First-principles data

PBEsol+DMFT predicts that tetragonal TaMoCo5Ni (space group P4/mmm, tetragonal) has a calculated band gap of 0.00 eV.
LAK predicts that TiSn3SSe7 (space group P3m1) (-1.5% biaxial strain in the (0001) plane) has a calculated band gap of 0.35 eV.
WC predicts that Pt2In (space group P63/mmc) has a calculated band gap of 0.00 eV.
evGW@r2SCAN predicts that rhombohedral Ba2LaRuO6 (space group R-3, rhombohedral) (+3% uniaxial strain along [0001], other dimensions held) has a calculated band gap of 2.51 eV.
HSE06 predicts that tetragonal MoPd5Te (space group P4/mmm, tetragonal) (on the lattice of CrPd5Te) has a calculated band gap of 0.00 eV.
HSE06@PBE predicts that cubic perovskite SrHfO3 (started as Pm-3m) has a calculated band gap of 5.55 eV. In the lab, it shows a band gap of 6.1 eV (cubic perovskite).
r2SCAN predicts that orthorhombic PbSiGe2 (space group Amm2, orthorhombic) (on the lattice of SnSiGe2) has a calculated band gap of 0.00 eV.
SCAN+rVV10 predicts that Hf2Ti2MoIr3 (space group I-4m2) has a calculated band gap of 0.00 eV.
HSE06@PBE gives monoclinic TeBr (space group C2/m, monoclinic) (+2.25% shear strain between [010] and [100]) a calculated band gap of 1.39 eV.
rVV10 gives SiBr4 (space group C2/c) (at 8 GPa) a calculated band gap of 3.38 eV.
HISS+SOC gives cubic NaZnPbSb (space group F-43m, cubic) a calculated band gap of 0.00 eV.
HSE06 predicts that tetragonal Pt5CuP (space group P4/mmm, tetragonal) (-1.5% biaxial strain in the (001) plane) has a calculated band gap of 0.00 eV.
SCC-DFTB+LJ (tight binding) predicts that triclinic C24H18N6 (space group P-1, triclinic) (+2.4% biaxial strain in the (010) plane) has a calculated band gap of 0.28 eV.
HISS gives monoclinic Ag2Au6GaSb (space group C2, monoclinic) a calculated band gap of 0.00 eV.
HSE06 predicts that monoclinic FeSbSe (space group P21/c, monoclinic) (+2.4% biaxial strain in the (001) plane, other dimensions held) has a calculated band gap of 1.18 eV.
HSE06 gives C49 ZrSi2 (+2.25% uniaxial strain along [100]) a calculated band gap of 0.00 eV. In the lab, unstrained ZrSi2 (Cmcm) shows a band gap of 0 eV (metallic, no gap).
LDA predicts that trigonal CdGeIn2O5 (space group P3m1, trigonal) (remark: doubtful: the gap is so narrow that the bands may be crossed or inverted) has a calculated band gap of 0.06 eV.
HSE06 gives monoclinic CsTaAs2O8 (space group C2/m, monoclinic) (+1% biaxial strain in the (010) plane, other dimensions held) a calculated band gap of 5.11 eV.
MVS predicts that Mn3Si (space group Fm-3m) (+1% biaxial strain in the (001) plane) has a calculated band gap of 0.00 eV. Experiment gives unstrained Mn3Si (Fm-3m) a band gap of 0 eV (a metal, no gap).
HSE06 gives trigonal SrMg5P4 (space group P-3m1, trigonal) (+0.75% shear strain between [11-20] and [0001]) a calculated band gap of 1.88 eV.
HSE06 predicts that hexagonal PuF3 (space group P63/mmc, hexagonal) (+0.8% uniaxial strain along [11-20]) has a calculated band gap of 3.73 eV.
LAK predicts that monoclinic Bi2Ge2O7 (space group C2/m, monoclinic) has a calculated band gap of 2.55 eV.
PBEsol gives rhombohedral NbSi6C3Ge4 (space group R3m, rhombohedral) a calculated band gap of 0.00 eV.
TM predicts that tetragonal V3WFe2 (space group P4/mmm, tetragonal) (remark: doubtful) has a calculated band gap of 0.00 eV.